Benchmark for half-Heusler ErPdBi

### Lattice constant a
| source | value | notes |
|---|---|---|
| experiment | 6.595 Å | 300 K, powder X-ray diffraction |
| r2SCAN0 | 6.6 Å | calculated |
| B3LYP | 6.735 Å | calculated |
| DFT-LDA | 6.515 Å | calculated |
| hybrid DFT (HSE06) | 6.629 Å | calculated |
| DFT (r2SCAN) | 6.634 Å | calculated |
| AM05 | 6.584 Å | calculated |
| r2SCAN+rVV10 | 6.601 Å | calculated |
| vdW-DF2 | 6.89 Å | calculated |
| PBE+D3 | 6.603 Å | calculated |
| DFT (PBEsol) | 6.642 Å | calculated |
| LAK | 6.774 Å | calculated |
| PBE0 | 6.627 Å | calculated |
| DFT (PBE) | 6.691 Å | calculated |
| HSE06+D3 | 6.508 Å | calculated |

### Young's modulus
| source | value | notes |
|---|---|---|
| experiment | 110 GPa | half-Heusler, polycrystal, spark plasma sintered, PEM |
| HSE06+D3 | 131 GPa | calculated |
| DFT-LDA | 121 GPa | calculated |
| hybrid DFT (HSE06) | 113 GPa | calculated |
| rVV10 | 90 GPa | calculated |
| BLYP | 80.6 GPa | calculated |
| PBE+D3 | 109 GPa | calculated |
| SCAN | 123 GPa | calculated |
| revPBE+D3 | 113 GPa | calculated |
| DFT (r2SCAN) | 111 GPa | calculated |
| r2SCAN+rVV10 | 116 GPa | calculated |
| r2SCANh | 116 GPa | calculated |
| DFT (PBEsol) | 112 GPa | calculated |
| PBE0 | 115 GPa | calculated |
| revTPSS | 111 GPa | calculated |